First-principles data

Stillinger-Weber (force field) predicts that CdZn3S3Se (Cm) has a mean atomic volume of 22 Å3/atom.

PBEsol gives BaF7HPb2Sr (Amm2, #38) an average bond length from Pb to its 8 closest atoms of 2.551 Å.

PBE0@PBE predicts that the (11-20) surface of CaCN2 (R-3m) (5.6 Å film) has an ionization potential (IP) of 5.2 eV.

SCAN gives a gold dopant on a copper site in NiAs-type CuSn (P6_3/mmc, #194) (with 25% gold) a DOS within ~0.4 eV of EF of 0.309 states/eV per atom.

LDA predicts that CaF2HfO2 (R3m, #160) has an effective mass of electrons of 3.74 m_e.

LDA gives the (110) surface of AuSn3 (P4/mmm) (4.2 Å film) (remark: doubtful) a DOS within ~0.2 eV of EF of 0.672 states/eV per atom.

PBEsol predicts that CN2Nb5Ta (Cm, #8) (remark: doubtful: it includes the strain energy of another functional's geometry) has an enthalpy of formation of -1.0 eV atom⁻¹.

PBEsol gives a neutral Sc vacancy in ScTaB4 (Pmmm) (24-atom cell) a DOS within ~0.4 eV of EF of 0.173 states/eV per atom.

r²SCAN gives a (010)-oriented surface of NNaO2 (Imm2, #44) (t_film = 13.6 Å) an electron affinity (EA) of 4.3 eV.

r2SCAN+rVV10 gives a neutral C vacancy (next to 6 Ta) in HfTa4C5 (C2/m) (30-atom cell) a DOS within ~0.4 eV of EF of 0.277 states/eV per atom.

r2SCAN+rVV10 predicts that a free-standing 2D crystal of alpha-GeSe (3 monolayers) has a theoretical band-gap energy of 1.3 eV. As measured, GeSe (Pnma) has a band gap of 1.26 eV (nanostructure, 4 layers, diffuse reflectance).

LDA gives an aluminum dopant on a tin site in ordered Sn0.25Si0.75C (P-43m, #215) (1/8 substitution) (remark: doubtful) a net spin magnetization integrated over the cell of 0.953 μ_B.

HSE06 gives the (110) surface of CdO (F-43m) (10.6 Å film) a theoretical band-gap energy of 1.5 eV. In experiments on bulk CdO (phase not stated), the band gap is 0.84 eV (low-temperature data where available).

PBEsol gives a (11-20)-oriented surface of ordered Hf0.5Zr0.5N (P-6m2, #187) (t_film = 6.3 Å) a DOS within ~0.2 eV of EF of 0.563 states/eV per atom.

PBEsol gives CdGaS7Y3 (P6_3, #173) a mean atomic volume of 20 Å3/atom.

PBE predicts that CGe4Si2Sn3 (Imm2, #44) (remark: doubtful: it includes the strain energy of another functional's geometry) has a mixing enthalpy with respect to Imm2 Si5CGe4 and Imm2 Sn5CGe4 of -27.27 meV atom⁻¹.

PBEsol gives a zinc dopant on a beryllium site (13-fold site) in Au3Be4Cd (R3, #146) (with 25% zinc) a DOS within ~0.4 eV of EF of 0.203 states/eV per atom.

SevenNet-l3i5+D3(BJ) (machine-learned potential) predicts that a (110)-oriented surface of B1 CaSe (t_film = 8.4 Å) has a specific surface energy of 1.0 J/m².

rev-vdW-DF2 gives a sheet of Sn2SSe (Pmc21) (2 layers) a theoretical band-gap energy of 0.9 eV.

PBE gives a neutral silver vacancy in AgCuIn2Se4 (I-4, #82) (32-atom host supercell) a mean radial shift ⟨Δr⟩ of the defect's first neighbours (negative if inward) of -0.171 Å and a displacement d_max of the most displaced host atom of 0.173 Å.

PBEsol gives O16Pb3Sn9 (C222, #21) an average bond length from Sn to its 3 closest atoms of 2.159 Å.

PBEsol gives AgAu4 (P-1, #2) a DOS within ~0.4 eV of EF of 0.273 states/eV per atom.

r²SCAN predicts that a neutral zirconium vacancy in C2NbZr (R-3m, #166) (vs. pure elements, 28 atoms/cell) has a ΔEf of 6.6 eV.

HSE06@PBE predicts that AsSe3Tl3 (R3m, #160) has a theoretical band-gap energy of 0.7 eV. When it is measured, the band gap is 1.3 eV.